Calculations on RhCoNb10 in C2/m (ε_biax = -1.5% in the (100) plane) with PBEsol yield a volume of 16 Å³ per atom.
With r2SCAN, we obtain for PtPd2Si2 in P4/mbm a volume of 14 Å³ per atom.
Calculations on PtLa2Si3 in Pmm2 with r2SCAN+SOC yield a volume of 22 Å³ per atom.
Calculations on Bi2Se3 in C2/m with optB88-vdW yield a volume of 30 Å³ per atom. Experimentally, Bi2Se3 (R-3m) has a volume of 28.38 Å³/atom (diffraction).
With HSE06, we obtain for beta-PtO2 in Pnnm (-3% uniaxial strain along [001]) a volume of 10 Å³ per atom.
Calculations on BiPdCe in P63/mmc with PET-OMat-S (machine-learned potential) yield a volume of 26 Å³ per atom.
With r2SCAN, we obtain for Al3IrNiPt in P4mm a volume of 13 Å³ per atom.
With LDA, we obtain for ZnPS3 in R-3 a volume of 18 Å³ per atom.
Calculations on As3PS6 in Pm with r2SCAN+D3(BJ) yield a volume of 22 Å³ per atom.
With PET-OMAD-S (machine-learned potential), we obtain for HgCu2SiSeTe3 in Cm (-1.2% uniaxial strain parallel to [100]) a volume of 26 Å³ per atom.
With LDA, we obtain for C40 tantalum digermanide a volume of 16 Å³ per atom. In the lab, it shows a volume of 15.79 Å³/atom (diffraction).
Calculations on AlB3N3As in R3m with PET-OMAD-S (machine-learned potential) yield a volume of 9 Å³ per atom.
Calculations on LaRh2Si2N in I4/mmm with SevenNet-l3i5 (machine-learned potential) yield a volume of 16 Å³ per atom.
With HSE06, we obtain for SbAlPAs in P-4m2 a volume of 26 Å³ per atom.
With HSE06, we obtain for HfCaNa2Te4 in P2/m (at 2 GPa) a volume of 29 Å³ per atom.
Calculations on HgCd3Te4 in Amm2 with vdW-DF2 yield a volume of 40 Å³ per atom.
Calculations on SrAg2S2 in I41/amd (+1% uniaxial strain along [110]) with HSE06 yield a volume of 24 Å³ per atom.
Calculations on Th2ZnMgN4 in Pmm2 with PBEsol yield a volume of 15 Å³ per atom.
Calculations on LiTi2C in R3m with PET-OMat-S (machine-learned potential) yield a volume of 15 Å³ per atom.
Calculations on CH2As4 in Pm with vdW-DF3-opt1 yield a volume of 17 Å³ per atom.
Calculations on Ru2HfB2 in I4/mmm with HISS+SOC (remark: doubtful: this method may have relaxed the cell to another structure than the given one) yield a volume of 13 Å³ per atom.
Calculations on ZnPtSr2N in P4/mmm with AM05 yield a volume of 22 Å³ per atom.
Calculations on NbNi2 in Immm with r2SCAN+rVV10 yield a volume of 13 Å³ per atom.
Calculations on Li6S2Se in I4/mmm (ε_biax = +0.75% in the (001) plane) with r2SCAN yield a volume of 16 Å³ per atom.
With PBEsol, we obtain for Ge4SSeTe2 in R-3m (at 1.5 GPa) a volume of 22 Å³ per atom.
Calculations on Li2SiSeS2 in Cc with LC-ωPBE yield a volume of 20 Å³ per atom.
Calculations on CoAg4 in I4/m with EAM (force field) yield a volume of 16 Å³ per atom.
With PBEsol, we obtain for Ru3Mo5 in Cmmm a volume of 15 Å³ per atom.
With BEEF-vdW, we obtain for hafnium triselenide (HfSe3) in P21/m a volume of 26 Å³ per atom.
Calculations on Ba6InGaO10 in I-42m with HSE06 yield a volume of 18 Å³ per atom.
Calculations on GaNb2AlSb2 in P-4m2 with LDA yield a volume of 19 Å³ per atom.
Calculations on GaZn2AgTe4 in I-42m with LDA yield a volume of 28 Å³ per atom.